Simulation summary

Calculations on a neutral Ge vacancy (6-fold site) in gamma-Ge3N4 [Fd-3m] (28-atom cell) with PBEsol+D3 yield a calculated largest E_g near the Fermi energy of 0.306 eV and a calculated E_LUMO − E_HOMO of 0.000 eV.
With HSE06@PBE, we obtain for neutral antisite In on the Ga sublattice in In2GaAlO6 [P-6m2] (40 atoms per supercell) a calculated largest E_g near the Fermi energy of 3.385 eV and a calculated E_LUMO − E_HOMO of 3.385 eV.
Calculations on Sb at the Pb position in a sheet of plumbous bromide (PbBr2) (dopant: Sb, 25%) with r²SCAN yield a calculated largest E_g near the Fermi energy of 1.183 eV and a calculated E_LUMO − E_HOMO of 0.925 eV.
Calculations on In5AlAs6 [P1] with HSE03 yield a calculated largest E_g near the Fermi energy of 0.554 eV and a calculated E_LUMO − E_HOMO of 0.554 eV.
Calculations on neutral antisite Mo on the W sublattice in WMoSe4 [P-6m2] (24 atoms per supercell) with LDA yield a calculated largest E_g near the Fermi energy of 0.724 eV and a calculated E_LUMO − E_HOMO of 0.724 eV. As measured, Mo0.5W0.5Se2 (monolayer, P63/mmc) has an optical gap of 1.65 eV (monolayer, 12 K, photoluminescence).
Calculations on Si at the Al position (site 2 of 4) in InAl2N3 [P3m1] (1 out of 12) with LDA yield a calculated largest E_g near the Fermi energy of 0.400 eV and a calculated E_LUMO − E_HOMO of 0.000 eV.
With HSE06, we obtain for neutral antisite Zn on the Ge sublattice in LiNbO3-type zinc metagermanate (40 atoms per supercell) a calculated largest E_g near the Fermi energy of 3.192 eV, a calculated E_LUMO − E_HOMO of 0.280 eV, a net spin magnetic moment per cell of 1.997 μB and a largest atomic spin magnetic moment of 0.186 μB.
Calculations on Si at the Hf position in t-hafnium(IV) oxide (-3% biaxial strain in the (001) plane, 1/8 doping) with HSE06 yield a calculated largest E_g near the Fermi energy of 5.619 eV and a calculated E_LUMO − E_HOMO of 5.619 eV. Experiment gives undoped HfO2 (monoclinic, P21/c) a band gap of 5.7 eV.